First-principles data

crystal; symmetry; experimental value; theory; calculated band gap E_g [eV]
Si2H2S; No. 63; -; HSE06 hybrid DFT; 1.93
YZnGa; No. 186; -; r2SCAN meta-GGA; 0.00
wurtzite LiI; -; LiI (P63mc): optical gap = 6.12 eV (film, exciton spectrum); DD-RSH-CAM with spin-orbit coupling; 6.65
Pb2InNbO6; No. 8; -; HSE06 hybrid DFT; 3.71